DFT results

crystal	symmetry	case	method	remark	result	observed
Nb3Ru4Ga	R-3m	-	HSE06	-	DOS within ~0.4 eV of EF 0.663 states/eV per atom; VRH shear modulus G 63.21 GPa; Young's modulus E in the Hill approximation 175.5 GPa; single-crystal elastic constant C11 409.3 GPa; single-crystal elastic constant C12 196.0 GPa; single-crystal elastic constant C13 192.7 GPa	-
MgInCl3	Pm-3m	neutral antisite magnesium on the indium sublattice, 40-atom simulation cell, with respect to the elemental phases	LDA	doubtful: it includes the strain energy of another functional's geometry	formation energy E_f 0.7 eV	-
Mg4Pd2Ag3 (10-10) surface	P-3m1	film thickness 11.7 Å	HSE06	-	work function φ 3.9 eV	-
MoRu3Si2	P4/mmm	Mn substituting for Ru (13-fold site), 1 in 12	HSE12s	-	DOS within ~0.4 eV of EF 0.328 states/eV per atom	-
Sn6SiO8	F-43m	-	PBEsol	-	mean high-frequency relative permittivity 5.743; polarization-averaged long-wavelength refractive index 2.397; signed birefringence (nε − nω) 0.000	-
YPdAu4	R3m	zinc on the gold site (6-fold site), sublattice concentration 1/16	HSEsol	-	DOS within ~0.4 eV of EF 0.359 states/eV per atom	-
LaGa2Si2 (11-20) surface	P-3m1	film thickness 12.8 Å	LDA	-	DOS within ~0.2 eV of EF 0.470 states/eV per atom	-
gamma′-Ni3Al	Pm-3m	-	MS0	-	DOS within ~0.4 eV of EF 0.445 states/eV per atom; spin polarization near EF -45.73 %; maximum local spin moment 0.387 μB	ordered moment = 0.075 μB (cubic Cu3Au type (L1_2), for Ni, magnetisation)
Sc3CuZn3Si2 (10-10) surface	P-62m	film thickness 11.1 Å	r²SCAN+D3(BJ)	-	work function φ 3.4 eV	-
Sr4As2ClBr	P2/m	-	r2SCAN	-	computed band gap 1.7 eV	-
In3NP2 (110) surface	Cmc2_1	film thickness 11.5 Å	N12	-	electron affinity χ 4.1 eV	-
IrCoGa2	P4/mmm	rhodium on the cobalt site, sublattice concentration 1/8	PBEsol	-	ΔE_sub -0.7 eV	-